Simulation summary

LiAlO2 in P41212 / GGA-PBEsol / calculated lowest direct bandgap 4.628 eV
GaAlS3 (010) in C2/m, 3.6 Å film / GGA-PBEsol / avg. NN distance rNN 2.233 angstrom / extent of the slab's atomic coordinates along the surface normal 3.423 angstrom / closest atom–atom distance 2.218 angstrom
diamond-cubic Ge in Fd-3m, substitutional gallium impurity, 1 in 32 / LDA / ΔE_sub 0.14 eV
WTiS2Te2 in P-6m2, selenium replacing tellurium, 1 in 8 / PET-OMat-S (machine-learned potential) (remark: doubtful: it includes the strain energy of another functional's geometry) / ΔE_sub -0.93 eV
Sn2ZnO3 in P21/m / PBE+D3 (remark: doubtful: it includes the strain energy of another functional's geometry) / formation enthalpy -1.14 eV atom⁻¹
SnGeSi6 in Cm / GGA-PBEsol / V/N 21.8 Å³/atom
AlIn3N4 in Pm-3m / revPBE (remark: doubtful: it includes the strain energy of another functional's geometry) / formation energy referenced to the Fm-3m phases of AlN and InN 208.9 meV atom⁻¹
NbWTi2O8 in Immm / SevenNet-l3i5 (machine-learned potential) (remark: without LO-TO splitting) / highest phonon wavenumber at q = 0 (without LO–TO splitting) 680 cm-1
GeS, tellurium replacing sulfur in a sheet, 1 in 16 / HSE06 / E_vac − E_VBM 4.72 eV
Ag, (111) film, about 9 Å thick, with Pd for the outermost Ag / LDA / near-Fermi-level density of states (DOS, window half-width ≈ 0.2 eV) 0.542 states/eV per atom
KO3Cl phase II in R3m / SevenNet-0 (machine-learned potential) / V/N 17.9 Å³/atom [lab value: KO3Cl (P21/m): volume = 17.05 Å³/atom (diffraction)]
tetragonal BaO2 (001) in I4/mmm, 6.9 Å film / r²SCAN / calculated lowest direct bandgap 2.962 eV
HfZrO4 in Pmmn / HSE06@PBE / calculated energy band gap 6.24 eV
GaAl3S6 in Cm / GGA-PBEsol / V/N 18.6 Å³/atom
WN (10-10) in P63/mmc, 9.8 Å film / GGA-PBE / near-Fermi-level density of states (DOS, window half-width ≈ 0.4 eV) 0.465 states/eV per atom
ScSbO4 in Cmmm, tin replacing scandium, 1 in 4 / GGA-PBE / ΔE_sub 5.53 eV
La4AsN3 in Pm-3m / MACE-MPA-0 (machine-learned potential) (remark: doubtful: the cell and its end members may not have kept one structure) / formation energy referenced to the Fm-3m phases of LaN and LaAs 306.3 meV atom⁻¹
V3MoCo4Si4 in P-43m / AM05 (remark: doubtful) / near-Fermi-level density of states (DOS, window half-width ≈ 0.4 eV) 0.431 states/eV per atom
WTiMo2Te8 in P3m1, neutral titanium-on-molybdenum antisite (site 1 of 2), 36-atom cell / rev-vdW-DF2 / mean outward relaxation of the nearest neighbours around the defect 0.017 angstrom / max. displacement of host atoms 0.068 angstrom
Pb4HfTiSn2O12 in I4mm / GGA-PBEsol / electron band mass 0.38 mₑ
Cu3In2AlO6 (100) in C2/m, 5.1 Å film / GGA-PBEsol / avg. NN distance rNN 1.893 angstrom / extent of the slab's atomic coordinates along the surface normal 3.400 angstrom / closest atom–atom distance 1.810 angstrom
In2SbBi in P4mm, neutral bismuth-on-indium antisite, 32-atom cell / PBE+D3(BJ) / mean outward relaxation of the nearest neighbours around the defect 0.047 angstrom / max. displacement of host atoms 0.098 angstrom
orthorhombic ZnSb in Pbca, (010) surface, 11.7 Å film / HSE06@PBE / calculated lowest direct bandgap 1.114 eV
rutile GeO2 (100), 6.7 Å film / GGA-PBE / E_vac − E_VBM 8.44 eV